First-principles data

According to r²SCAN, tetragonal CdHg4S5 in I-4m2, #119 has a volume of 25.9 Å³/atom.
At the GGA-PBEsol level, orthorhombic Hf2NbO8Zr in Pmm2, #25 (-1% axial strain in the [100] direction) shows a volume of 10.7 Å³/atom.
According to PET-MAD-S 1.6 (machine-learned potential), HfMo5CN5 in P3m1 (-2.25% biaxial strain in the (0001) plane) has a volume of 10.1 Å³/atom.
At the GGA-PBEsol level, zinc-blende CGe (+1% isotropic strain within the (001) plane) shows a volume of 12.0 Å³/atom.
According to GGA-PBEsol, monoclinic AlAs3In2 in Cc, #9 (-2% isotropic strain within the (010) plane) has a volume of 25.6 Å³/atom.
At the GGA-PBE level, tetragonal NNbTa in P4/nmm, #129 shows a volume of 13.2 Å³/atom.
According to r²SCAN, monoclinic Ge2S5Sb2 in Cm, #8 has a volume of 24.9 Å³/atom.
According to GFN1-xTB (tight binding), 2H-Se2W (+3% isotropic strain within the (0001) plane) has a volume of 19.8 Å³/atom. Experimentally, unstrained Se2W (P63/mmc) has a volume of 20.26 Å³/atom (diffraction).
According to GGA-PBE, orthorhombic Ag3Pt in Pnnm, #58 has a volume of 17.1 Å³/atom.
At the GGA-PBE level, trigonal SZn in P3m1, #156 shows a volume of 20.2 Å³/atom. When SZn (4-layer polytype, P63mc) is measured, the volume is 19.81 Å³/atom (diffraction).
At the GGA-PBE level, orthorhombic AgAlCu in Imm2, #44 (+1% axial strain in the [001] direction) shows a volume of 14.8 Å³/atom.
At the PBE+D4 level, trigonal Ga3InSe2Te2 in P3m1, #156 (-0.8% isotropic strain within the (0001) plane) shows a volume of 27.9 Å³/atom.